DFT results

Crystal	Symmetry	Case	lab value	Method	Remark	Calculated E_g^dir [eV]
TiSnS4	P3m1	-	-	GW (G0W0 from PBE)	-	1.602
indium antimonide-I	-	-1% [111] uniaxial strain	unstrained InSb (F-43m): band gap 0.17 eV (298 K)	hybrid DFT (HSE06)	doubtful: the gap is so narrow that the bands may be crossed or inverted	0.090
calcite-type indium borate	R-3c	biaxially strained by -4.5% in the (10-10) plane, cell otherwise fixed	-	HSE06@PBE	-	6.024
ordered In0.5Al0.5Sb	R3m	pressure: 8 GPa	-	DFT-PBEsol	-	1.037
CdTiCl6	-	two-dimensional crystal	-	hybrid DFT (HSE06)	-	3.391
Hf2ZrS6	-	two-dimensional crystal, biaxial in-plane strain ε = -1%	-	HSE06@PBE	-	2.120
Sc3AlN4	C2/m	-	-	r²SCANh	-	2.416
γ-GaSe	R3m	-1% biaxial strain in the (0001) plane	unstrained GaSe (R3m): band gap 2.0 eV	DFT (LDA)	-	1.039
ordered Si0.5Ge0.5	Pmma	-	-	GW (G0W0 from PBEsol)	-	1.018
K3Cl2Br	Immm	-	-	PBE0	-	6.580
Sn2HfTiO6	Amm2	-	-	DFT (r2SCAN)	-	2.227
aluminum arsenate	I-4	-	-	DFT (r2SCAN)	-	5.093
ordered Ge0.25Si0.75	P3m1	-	-	GFN1-xTB (tight binding)	-	0.730
Hf2ZrSSe5	P3m1	(0001)-plane biaxial strain: -0.8%	-	PBE+D3(BJ)	doubtful: the gap is so narrow that the bands may be crossed or inverted	0.835
ordered Ge0.125Si0.875C	P3m1	+1% [0001] uniaxial strain	-	DFT-PBEsol	-	3.204
alpha-sodium hydroxide	-	-	-	HSE06@PBE	-	4.580